{"compound": "BaAg2CrS4", "space_group": "I-42m", "method": "r2SCAN", "atomic volume [A^3/atom]": 23.4}
{"compound": "CuIrTeO6", "space_group": "P-31c", "method": "r2SCAN", "atomic volume [A^3/atom]": 11.2}
{"compound": "HfAuTlTe3", "space_group": "P2_1/m", "method": "r2SCAN+rVV10", "atomic volume [A^3/atom]": 29.1}
{"compound": "CeNbGe3", "space_group": "P63/mmc", "method": "r2SCAN", "atomic volume [A^3/atom]": 20.4}
{"compound": "Cs2Cu2P6O18·8H2O", "space_group": "P-1", "method": "r2SCAN+U", "atomic volume [A^3/atom]": 11.5, "experimental value": "volume 11.66 Å³/atom (diffraction)"}
{"compound": "NpLi2S3", "space_group": "C2/m", "method": "r2SCAN", "atomic volume [A^3/atom]": 20.1}
{"compound": "InIrBa2N", "space_group": "P4/mmm", "method": "r2SCAN+rVV10", "atomic volume [A^3/atom]": 26.5}
{"compound": "Ti2Ce2SiO9", "space_group": "C2/m", "method": "r2SCAN+U", "atomic volume [A^3/atom]": 12.3}